Calculated properties

With DFT-r2SCAN, we obtain for the (131) surface of PrCoGe2 (Cmcm) an Ead (intact CH4, r2SCAN) of -0.21 eV. With DFT-r2SCAN, we obtain for BiScO3 (R-3) a volume per atom of 16 A^3/atom. Measurements on BiScO3 (C2) find a volume of 13.73 Å³/atom (diffraction). With DFT (LDA), we obtain for K5Ba3Bi4Hf4O24 (P-43m, cubic) a shear modulus G of 93 GPa and a Young's modulus of elasticity of 232 GPa. With HSEsol, we obtain for Si6O11S2 (C2, monoclinic) an enthalpy of formation of -2.6 eV per atom. With DFT-r2SCAN, we obtain for LiZr3Pt2N (Fd-3m, cubic) a calculated density of 10.38 g/cm³, an E_compound − E_competing phases of 37 meV/atom, a cohesive energy of 6.18 eV per atom and an electronic density of states at the Fermi level N(EF) of 0.56 per eV per atom. Calculations on PbTe23S11O80(SO4) (P1, triclinic) with r²SCAN+rVV10 yield a net magnetization of 0.0 μ_B/atom. With DFT-r2SCAN, we obtain for BaThAs2 (P63/mmc, hexagonal) a bulk modulus B of 60 GPa. Calculations on CoTe (R3m) with DFT-r2SCAN yield a shear modulus G of 44 GPa and a Young's modulus of elasticity of 105 GPa.